Computed values

We ran TM on BaAg2As2 (I4/mmm) and found that its volume is 22.7 Å³ per atom. As measured, it has a volume of 23.02 Å³/atom (295 K, diffraction).